compound	space group	theory	result	experiment
MoReO4Cl2	P21/m	r2SCAN+rVV10	largest atomic moment 1.12 μB; magnetisation 0.00 T; lead of parallel spins over the best other order -119 meV per magnetic atom	-
CsCuThS3	Cmcm	r²SCAN	density 5.18 g/cm³; energy above competing phases -87 meV/atom; cohesive energy 4.95 eV/atom	-
PbCl2-type EuCl2	-	GGA-PBE	computed least direct gap 1.13 eV	-
NiO	P63/mmc	r2SCAN+U	volume 9.2 Å³/atom	NiO (Fm-3m): volume = 9.08 Å³/atom (diffraction)
Cs3AuF6	C2/m	GGA-PBEsol	net magnetic moment 0.00 μB/atom	-
Gd2MoO6	Ccce	GGA-PBE	net magnetic moment 0.00 μB/atom	-
B2O3	P212121	r2SCAN+rVV10	net magnetic moment 0.00 μB/atom	-
ordered Sr0.5Ca0.5Ga2	P-6m2	r²SCAN	formation energy -0.57 eV/atom	-